DFT results

Calculations on barium titanium tin oxide (Ba2TiSnO6) (space group Fm-3m, No. 225) with HSE06 yield a V/N of 13 Å^3/atom.

Experimentally, NaAlSi (P4/nmm) has a volume of 21.03 Å³/atom (diffraction). Calculations on sodium aluminum silicide (NaAlSi) (space group P4/nmm, No. 129) with WC yield a V/N of 21 Å^3/atom.

With OFR2, we obtain for MgB2C2 (space group Pnnm, No. 58) a V/N of 9 Å^3/atom.

Calculations on NbFe2In (space group Fm-3m) (-1% biaxial strain in the (110) plane) with HSE06 yield a V/N of 14 Å^3/atom.

Calculations on TlInPBi (space group Cc, No. 9) with r2SCAN yield a V/N of 33 Å^3/atom.

With PBEsol, we obtain for titanium niobium carbide (TiNbC2) (space group P-6m2, No. 187) a V/N of 12 Å^3/atom.

With SevenNet-l3i5 (machine-learned potential), we obtain for intermetallic Nb2TiMo4 (space group R3m, No. 160) a V/N of 17 Å^3/atom.

Calculations on BaRh2GeP (space group Fmm2, No. 42) with r2SCAN yield a V/N of 21 Å^3/atom.